Computed values

As measured, unstrained ZrN (Fm-3m) has a volume of 11.99 Å³/atom (diffraction).
Task: estimate the PBE result for rock-salt ZrN (space group Fm-3m) (-2% biaxial strain in the (001) plane).
Answer: volume 11.8 Å³ per atom

When PbSe (Fm-3m) is measured, the volume is 28.67 Å³/atom (298 K, diffraction).
Task: estimate the PBE result for clausthalite (PbSe).
Answer: volume 29.9 Å³ per atom

Experimentally, unstrained BN (F-43m) has a volume of 5.91 Å³/atom (diffraction).
Task: estimate the GFN1-xTB (tight binding) result for BN (space group Fmm2) (-3% biaxial strain in the (010) plane).
Answer: volume 8.8 Å³ per atom

As measured, CsHgF3 (Pm-3m) at ambient pressure has a volume of 19.09 Å³/atom (diffraction).
Q: What does PET-OMAD-S (machine-learned potential) give for cubic perovskite CsHgF₃ (space group Pm3̄m) (at 5 GPa)?
A: The volume is 17.7 Å³ per atom.

Experiment gives BP (F-43m) a volume of 11.77 Å³/atom (diffraction).
Task: estimate the PBE+D3(BJ) result for wurtzite BP (space group P6₃mc).
Answer: volume 11.4 Å³ per atom

As measured, NaNO3 (R-3c) has a volume of 12.50 Å³/atom (diffraction).
Q: What does PBE+D3 give for nitratine (NaNO3) (space group R-3c)?
A: The volume is 12.8 Å³ per atom.

Task: estimate the revTPSS result for antiperovskite Sc3InC (space group Pm-3m).
Answer: volume 18.6 Å³ per atom

Q: What does PBEsol give for HfVNbN₃ (space group I4mm) (remark: not the ground state; doubtful)?
A: The volume is 10.3 Å³ per atom.

Task: estimate the SevenNet-0 (machine-learned potential) result for TiNbMoAl (space group F4̄3m).
Answer: volume 16.4 Å³ per atom

Measurements on GeO2 (P42/mnm) at ambient pressure find a volume of 9.26 Å³/atom (diffraction).
Q: What does PBEsol give for rutile GeO₂ (at 1.5 GPa)?
A: The volume is 9.4 Å³ per atom.

Q: What does PBEsol give for GeC₇ (space group P4̄3m)?
A: The volume is 7.1 Å³ per atom.

Q: What does PET-MAD-S 1.6 (machine-learned potential) give for Ga₂AlN₃ (space group I4̄m2)?
A: The volume is 11.1 Å³ per atom.